Q: What does DFT-HSE06 give for HfNb$_{2}$O$_{7}$ (C2/c, No. 15)?
A: The computed least direct gap is 4.60 eV, the computed band gap with spin-orbit coupling is 4.48 eV, the density is 6.45 g/cm³ and the energy above competing phases is 21 meV/atom.

Task: estimate the DFT-HSE06 result for HgTe$_{7}$ (P3$_{1}$21, No. 152).
Answer: computed least direct gap 1.19 eV

Task: estimate the HSE06+D3 result for YAgP$_{2}$S$_{6}$ (P$\bar{3}$1c, No. 163).
Answer: computed least direct gap 3.21 eV, density 3.50 g/cm³ and energy above competing phases 8 meV/atom

Q: What does DFT-HSE06 give for GaGeSe (P$\bar{3}$m1, No. 164)?
A: The computed least direct gap is 1.08 eV and the computed band gap with spin-orbit coupling is 0.97 eV.

Task: estimate the DFT-HSE06 result for Cs$_{2}$MoSiN$_{4}$ (F$\bar{4}$3m, No. 216).
Answer: computed least direct gap 3.34 eV and density 5.27 g/cm³

Task: estimate the DFT-HSE06 result for bismuth dioxide (F$\bar{4}$3m, No. 216).
Answer: computed least direct gap 0.49 eV
Experimentally, BiO2 (C2/c) has an optical gap of 2.0 eV (at an unstated temperature).

Q: What does DFT-HSE06 give for MgZnGe$_{2}$As$_{4}$ (Pc, No. 7)?
A: The computed least direct gap is 1.28 eV.

Task: estimate the DFT-HSE06 result for Sr$_{4}$Sb$_{2}$Se (Cc, No. 9).
Answer: computed least direct gap 1.74 eV

Task: estimate the r2SCANh result for Ga$_{4}$GeSe$_{4}$ (I$\bar{4}$, No. 82).
Answer: computed least direct gap 2.22 eV, computed band gap with spin-orbit coupling 2.10 eV, density 5.04 g/cm³ and energy above competing phases 21 meV/atom

Q: What does DFT-HSE06 give for Cs$_{2}$I$_{4}$O$_{11}$ (P2$_{1}$, No. 4)?
A: The computed least direct gap is 4.52 eV, the computed band gap with spin-orbit coupling is 4.41 eV, the density is 4.63 g/cm³ and the energy above competing phases is 8 meV/atom.

Task: estimate the HSE06+D3 result for Zn2AsBr (I-42d).
Answer: computed least direct gap 2.28 eV, computed band gap with spin-orbit coupling 2.16 eV, density 4.89 g/cm³ and energy above competing phases 42 meV/atom

Task: estimate the DFT-HSE06 result for Y2CS (R-3m).
Answer: computed least direct gap 0.75 eV, density 4.87 g/cm³ and energy above competing phases -45 meV/atom

Task: estimate the DFT-HSE06 result for In4TeSe2 (Pnnm).
Answer: computed least direct gap 0.55 eV

Q: What does DFT-HSE06 give for MnRh2O4 (Fd-3m)?
A: The computed least direct gap is 2.72 eV.

Q: What does DFT-PBEsol give for BaHgS$_{2}$ (C2/m, No. 12)?
A: The computed least direct gap is 2.31 eV and the computed band gap with spin-orbit coupling is 1.95 eV.

Task: estimate the r2SCAN0 result for RbYHf$_{2}$O$_{6}$ (P2/m, No. 10).
Answer: computed least direct gap 6.22 eV, density 5.75 g/cm³ and energy above competing phases 85 meV/atom

Q: What does DFT-HSE06 give for CdGa$_{4}$As$_{2}$Se$_{4}$ (C222, No. 21)?
A: The computed least direct gap is 1.56 eV.

Task: estimate the HSE06+D3 result for ordered Mg$_{0.5}$Cd$_{0.5}$Cl$_{2}$ (P2/m, No. 10).
Answer: computed least direct gap 5.37 eV, density 3.35 g/cm³ and energy above competing phases 11 meV/atom

Q: What does DFT-HSE06 give for In4Te2S (P21212)?
A: The computed least direct gap is 0.77 eV.

Q: What does DFT-HSE06 give for beryllium imide (Pmn2$_{1}$, No. 31)?
A: The computed least direct gap is 5.24 eV.

Task: estimate the DFT-HSE06 result for TmAuTe$_{2}$ (P$\bar{3}$m1, No. 164) (remark: 4f levels left out).
Answer: computed least direct gap 1.26 eV and computed band gap with spin-orbit coupling 0.30 eV

Task: estimate the DFT-r2SCAN result for LiCuO (I4/mmm, No. 139).
Answer: computed least direct gap 2.06 eV

Task: estimate the DFT-r2SCAN result for CsAlTiO$_{4}$ (F$\bar{4}$3m, No. 216).
Answer: computed least direct gap 5.15 eV

Q: What does DFT-HSE06 give for La$_{3}$Ga$_{3}$Al$_{2}$SnO$_{14}$ (P321, No. 150)?
A: The computed least direct gap is 5.65 eV.

Task: estimate the DFT-HSE06 result for InSbTeSe$_{2}$ (R3m, No. 160).
Answer: computed least direct gap 0.90 eV

Q: What does DFT-HSE06 give for Be4As2Te (I-4m2)?
A: The computed least direct gap is 1.70 eV.

Task: estimate the DFT-r2SCAN result for Zn$_{4}$GeO$_{6}$ (P3, No. 143).
Answer: computed least direct gap 2.10 eV and computed band gap with spin-orbit coupling 2.09 eV

Task: estimate the HSE06+D3 result for LiGeN (R3m, No. 160).
Answer: computed least direct gap 3.23 eV, density 4.49 g/cm³ and energy above competing phases 143 meV/atom

Q: What does DFT-HSE06 give for Sr$_{4}$PbO$_{5}$ (C2/m, No. 12)?
A: The computed least direct gap is 3.90 eV.

Q: What does DFT-HSE06 give for BaTa$_{2}$Se$_{4}$ (Pbcm, No. 57)?
A: The computed least direct gap is 1.01 eV and the density is 7.80 g/cm³.

Q: What does DFT-HSE06 give for LiGa$_{3}$SnP$_{4}$ (P3m1, No. 156)?
A: The computed least direct gap is 2.28 eV.

Q: What does DFT-HSE06 give for BaSn$_{2}$Sb$_{2}$ (R$\bar{3}$m, No. 166)?
A: The computed least direct gap is 0.09 eV.